Ca4Zn4S5Se3 (P3m1) / SCAN+rVV10 / CBM effective mass 0.27 mₑ
TlLuSe2 (No. 166) / PBEsol / Hill-averaged shear modulus GH 27.66 GPa / Young's modulus E in the Hill approximation 69.32 GPa / elastic stiffness coefficient c11 82.59 GPa / elastic stiffness coefficient c12 22.64 GPa / elastic stiffness coefficient c13 31.67 GPa
ZnMgTe2 (No. 122) / PET-MAD-S 1.6 (machine-learned potential) / formation energy -0.83 eV/atom
Pd3Nb2 (No. 71), [010] axis strained uniaxially by +1.5% / r2SCAN / d_max from Nb to its first coordination shell 2.984 angstrom / mean transverse strain ε_trans -0.591 %
BiNaOTe (No. 129) / MACE-MPA-0 (machine-learned potential) (remark: without LO-TO splitting) / highest phonon wavenumber at q = 0 (without LO–TO splitting) 397 1/cm
Ir3RuSc4 (No. 139) / r2SCAN+rVV10 / calculated band gap 0.00 eV
BiPO4 (Cmcm) / PBEsol / ΘD (elastic) 328.0 K
AlLi2H5 (No. 123) / r2SCAN / hole effective mass (harmonic mean over directions) 0.783 mₑ
Sr3OSe2 (P-3m1) / HSE06 / calculated band gap 2.99 eV
HgRb4Sb2 (No. 166) / HSE06 / calculated band gap 1.33 eV
Ni2HfGe (No. 194) / MACE-MPA-0 (machine-learned potential) / B0 173 GPa
AgPdO2 (No. 47), under biaxial strain of +2% in the (001) plane, other dimensions fixed / r2SCAN (remark: without LO-TO splitting) / highest phonon wavenumber at q = 0 (without LO–TO splitting) 526 1/cm
tantalum diantimonide (TaSb2) (No. 139) / PBEsol / ρλ figure of merit for c-axis transport 11.00 10⁻¹⁶ Ω m²
InAs (I4/m) / PBEsol (remark: doubtful) / near-Fermi-level density of states (DOS, window half-width ≈ 0.2 eV) 0.444 states/eV per atom
Ag2SrTe2 (No. 139) / LDA / hole effective mass (harmonic mean over directions) 0.425 mₑ
Ca2SeS2 (No. 12) / r2SCAN (remark: doubtful) / CBM effective mass 0.34 mₑ
BaCd2O3 (P-3m1) / optPBE-vdW / formation energy -1.67 eV/atom
Ni3ZrSi2 (No. 191) / PBEsol / mass density 7.019 g/cc / mean NN distance 2.395 angstrom / a 4.946 angstrom / c-axis lattice parameter 3.613 angstrom / ⟨dNN⟩ (Ni site, 8-fold coordination) 2.388 angstrom
SnSr4S5 (No. 166) / PET-MAD-S 1.6 (machine-learned potential) / formation energy -2.07 eV/atom
CoTi2 (No. 139), external pressure of 8 GPa / HISS (remark: without LO-TO splitting) / highest phonon wavenumber at q = 0 (without LO–TO splitting) 372 1/cm
HfCo2Si2 (No. 139), shear strain of +3.6% between the [100] and [001] directions / r2SCAN / near-Fermi-level density of states (DOS, window half-width ≈ 0.2 eV) 0.429 states/eV per atom / strain energy Es 6.664 meV/atom / shear stress τ 4.560 GPa
indium (In) (No. 63) / SG4 / volume 25.6 Å3/atom [lab value: In (I4/mmm): volume 26.14 Å³/atom (diffraction)]
2H-silicon carbide, -1.5% equibiaxial strain in (11-20) / Tersoff (force field) / volume 9.8 Å3/atom [lab value: unstrained SiC (P63mc): volume 10.34 Å³/atom (diffraction)]
Al4CdAs4S (No. 160), -1% equibiaxial strain in (10-10) / SevenNet-l3i5 (machine-learned potential) / strain energy Es 1.651 meV/atom / average in-plane stress (tensile positive) -1.108 GPa